C12H11Cl3CoN6 [#2] (P = 3 GPa) was studied in r²SCAN+rVV10, where its largest local magnetic moment (spin contribution) equals 2.444 μB. Within GGA-PBEsol, Sr3LaRuZnO8 [#38] (ε_biax = -1.6% in the (100) plane) is found to have a largest local magnetic moment (spin contribution) of 1.398 μB, a strain-induced change in total energy of 5.169 meV atom⁻¹ and a mean in-plane stress σ_∥ (positive = tensile) of -3.712 GPa. Within GGA-PBEsol, MoNi7 [Fm-3m] (remark: doubtful) is found to have a largest local magnetic moment (spin contribution) of 0.553 μB. Within BEEF-vdW, LaMoO4 [#88] is found to have a largest local magnetic moment (spin contribution) of 0.741 μB. BaInVF6 [#156] (up-up-down spin configuration) was studied in HSE12, where its largest local magnetic moment (spin contribution) equals 1.539 μB and its ΔE vs. the state converged from a ferromagnetic initial guess equals -0.014 meV per V atom. RbRuO3 [#14] (lattice parameters set to KRuO3 values) was studied in r²SCAN (remark: doubtful), where its largest local magnetic moment (spin contribution) equals 0.643 μB. NaGdRuH6 [#216] was studied in r²SCAN, where its largest local magnetic moment (spin contribution) equals 6.793 μB. Ba3CaCo2O8 [#164] was studied in HSE (remark: not the ground state), where its largest local magnetic moment (spin contribution) equals 3.179 μB. NaNiF3 [#221] was studied in GGA-PBEsol, where its largest local magnetic moment (spin contribution) equals 1.518 μB. When NaNiF3 (orthorhombic, Pnma) is measured, the ordered moment is 2 μB (for Ni, 4.2 K). Cr4AgHgSe8 [#216] (parallel spin alignment) was studied in GGA-PBEsol, where its largest local magnetic moment (spin contribution) equals 2.707 μB, its average DOS within approximately ±0.4 eV of the Fermi level equals 0.317 states/eV per atom and its electron spin polarization in an energy window around E_F equals 72.26 %. ScTi2MnO6 [#146] was studied in HSE (remark: doubtful), where its largest local magnetic moment (spin contribution) equals 4.541 μB. NiGeO3 [R-3] (R-3 order with 25% unlike pairs) was studied in Hartree-Fock, where its largest local magnetic moment (spin contribution) equals 1.898 μB. Cr3Au [#223] (lattice parameters set to V3Au values) was studied in r²SCAN, where its largest local magnetic moment (spin contribution) equals 0.988 μB, its ν_VRH equals 0.252, its speed of sound (longitudinal, polycrystalline) equals 5.247 km s⁻¹, its shear sound speed (polycrystalline) equals 3.023 km s⁻¹ and its Debye temperature from elastic wave velocities equals 413.0 K. NaMoTl2F6 [Fm-3m] was studied in sX-LDA, where its largest local magnetic moment (spin contribution) equals 2.679 μB. Within HSE, V2CrS4Se2 [#156] ((0001) plane strained biaxially by +2.25%, remaining dimensions unchanged) (remark: doubtful: the cells may be in different spin or electronic states, so their differences needn't come from the stated change) is found to have a largest local magnetic moment (spin contribution) of 1.223 μB. namansilite (NaMnSi2O6) ((001)-layered antiferromagnetic order) was studied in BLYP, where its largest local magnetic moment (spin contribution) equals 3.152 μB. Within HSE, BaNi4InO7 [#216] (uudd state) is found to have a largest local magnetic moment (spin contribution) of 1.756 μB. Within MVS, CaPuO4 [#166] is found to have a largest local magnetic moment (spin contribution) of 2.504 μB. W2VTe4Se2 [#156] was studied in HSE, where its largest local magnetic moment (spin contribution) equals 1.398 μB. Pu2O2S [#164] (uniaxial [0001] strain of +2.4%) was studied in WC, where its largest local magnetic moment (spin contribution) equals 4.588 μB. Cs2CoH4 [I4/mmm] was studied in HSE, where its largest local magnetic moment (spin contribution) equals 1.032 μB. Within r²SCAN+rVV10, NiSeO4 [Cmcm] (remark: not the ground state) is found to have a largest local magnetic moment (spin contribution) of 1.705 μB. MnNiCl6 [#162] was studied in LDA, where its largest local magnetic moment (spin contribution) equals 2.587 μB. Within HSE, CaInVF6 [#149] (uniaxial [0001] strain of +1%) is found to have a largest local magnetic moment (spin contribution) of 1.867 μB, a strain-induced change in total energy of -0.038 meV atom⁻¹ and a uniaxial stress (+ tensile, − compressive) of 0.222 GPa. Within HSE, NiVO4 [#13] (uniaxial [010] strain of -1.5%) is found to have a largest local magnetic moment (spin contribution) of 0.923 μB. Within HLE17, MgZnPbMnO6 [#146] is found to have a largest local magnetic moment (spin contribution) of 3.113 μB. La2CrAlO6 [#123] was studied in GGA-PBEsol (remark: not the ground state), where its largest local magnetic moment (spin contribution) equals 2.322 μB. Na6CrFeSi2C2O14 [#6] (shear strain of +0.75% between the [010] and [100] directions) was studied in r²SCAN (remark: not the ground state), where its largest local magnetic moment (spin contribution) equals 4.011 μB, its strain-induced change in total energy equals 0.069 meV atom⁻¹ and its shear component of the stress tensor equals 0.260 GPa. Within GGA-PBEsol, RbKMnF6 [F-43m] (spins parallel) is found to have a largest local magnetic moment (spin contribution) of 2.699 μB. Within r²SCAN, Mg2V3O8 [C2/m] (+1.5% biaxial strain in the (001) plane) is found to have a largest local magnetic moment (spin contribution) of 0.982 μB, a strain-induced change in total energy of 2.862 meV atom⁻¹ and a mean in-plane stress σ_∥ (positive = tensile) of 3.272 GPa. Within AM05, Cs2NaMnH6 [P-3m1] (spins parallel) is found to have a largest local magnetic moment (spin contribution) of 1.595 μB. β-H2NiO2 was studied in r²SCAN+rVV10, where its largest local magnetic moment (spin contribution) equals 1.686 μB. In experiments on it, the ordered moment is 2 μB (beta, brucite type, powder, for Ni, neutron diffraction).